DFT results

| Crystal | Space group | System | Functional | Remark | Result | experimental value |
|---|---|---|---|---|---|---|
| TiZnAl | P-6m2 | - | r²SCAN | - | N(E) within ~0.2 eV of E<sub>F</sub> 0.418 states/eV per atom; avg. Fermi velocity v<sub>F</sub> 3.779 10⁵ m/s; ħω_p (directional average) 3.368 eV; in-plane Drude plasma frequency 2.094 eV; free-carrier plasma energy in the c direction 5.027 eV; orientationally averaged ρλ figure of merit 18.65 10⁻¹⁶ Ω m² | - |
| K<sub>3</sub>H<sub>2</sub>F | P-3m1 | - | AFQMC | - | cohesive energy 2.502 eV/atom | - |
| Nb<sub>2</sub>AuC | R3m | - | HSE | - | E<sub>form</sub> -0.48 eV/atom | - |
| PtPdSn4 | P4/mmm | - | r²SCAN | without LO-TO splitting | highest-frequency Γ mode without LO–TO splitting 170 1/cm | - |
| KSrBiI<sub>6</sub> | P312 | - | MACE-MPA-0 (machine-learned potential) | - | Hill shear modulus 2.65 GPa; VRH-averaged elastic modulus E 7.16 GPa; stiffness matrix element C11 14.43 GPa; stiffness matrix element C12 9.12 GPa; stiffness matrix element C13 5.24 GPa; stiffness matrix element C33 8.38 GPa | - |
| Sc4Rh4Te3S | P-43m | - | r²SCAN+D3(BJ)-ATM | - | m<sub>e</sub>* 0.19 m_e | - |
| InB<sub>4</sub>P<sub>4</sub>Sb | I-4 | - | vdW-DF-cx | - | mean atomic volume 15.3 A^3/atom | - |
| CuAu-ordered GaAlN<sub>2</sub> | - | shear strain of +1.12% between the [100] and [001] directions | DD-r²SCANH | - | theoretical energy band gap 4.77 eV | - |
| Lu<sub>2</sub>NSeF | C2/m | - | r²SCAN | - | mean separation ⟨d⟩ between lutetium and its 3 closest neighbors 2.244 Å | - |
| KH<sub>2</sub>N | P2<sub>1</sub>/m | - | evGW0@r²SCAN | - | theoretical energy band gap 5.34 eV | - |
| In<sub>2</sub>BiSe | R-3m | - | HSE | - | N(E) within ~0.2 eV of E<sub>F</sub> 0.331 states/eV per atom; avg. Fermi velocity v<sub>F</sub> 10.61 10⁵ m/s | - |
| CsCP | R3m | - | r²SCAN | - | mean atomic volume 41.6 A^3/atom | - |
| TiTa<sub>4</sub> | R-3m | - | PBEsol+SOC | - | N(E) within ~0.2 eV of E<sub>F</sub> 1.516 states/eV per atom | - |
| BAl<sub>3</sub>Sb<sub>4</sub> | R3m | - | TASK | - | N(E) within ~0.2 eV of E<sub>F</sub> 0.020 states/eV per atom | - |
| Co<sub>2</sub>Ni<sub>4</sub>Pt<sub>3</sub> | C2/m | - | PBEsol+SOC | - | magnetic moment per atom 0.79 μB per atom | - |
| BaBeSbH | P3m1 | - | PET-OMat-S (machine-learned potential) | - | lowest Γ-point phonon frequency excluding acoustic modes (imaginary reported as negative) 105.3 1/cm | - |
| PbTiF<sub>6</sub> | Fm-3m | same cell size and shape as CaTiF<sub>6</sub> | HSE | - | theoretical smallest direct gap 4.465 eV | - |
| V<sub>4</sub>W | R-3m | 12 GPa | HSE | - | lowest Γ-point phonon frequency excluding acoustic modes (imaginary reported as negative) 185.1 1/cm | - |
| TiGeO<sub>4</sub> | I-4m2 | (110) in-plane biaxial strain of -3.6%, no out-of-plane cell relaxation | SevenNet-l3i5 (machine-learned potential) | - | strain energy 37.52 meV/atom; average in-plane stress (tensile positive) -15.87 GPa | - |
| Fe5Ge | Cmmm | - | PET-OMat-S (machine-learned potential) | - | Hill shear modulus 63.13 GPa; VRH-averaged elastic modulus E 162.6 GPa; Poisson's ratio (Hill) 0.288; polycrystalline longitudinal elastic wave velocity v<sub>l</sub> 5.069 km/s; speed of sound (shear waves, polycrystal) 2.765 km/s; Debye temperature (elastic) 403.4 K | - |
| PdAu2In | P4/mmm | - | GGA-PBEsol | - | theoretical energy band gap 0.00 eV | - |
| VCoSi | F-43m | - | AM05 | - | E<sub>form</sub> -0.63 eV/atom | - |
| ZnSiN2 | R3m | -1.5% biaxial strain in the (10-10) plane, other dimensions held | rev-vdW-DF2 | - | strain energy 6.725 meV/atom; average in-plane stress (tensile positive) -6.910 GPa | - |
| Cu2SiS3 | Cmc21 | -1% uniaxial strain along [100] | r²SCAN | - | theoretical energy band gap 1.51 eV | unstrained Cu2SiS3 (Cc): band gap 2.56 eV (powder) |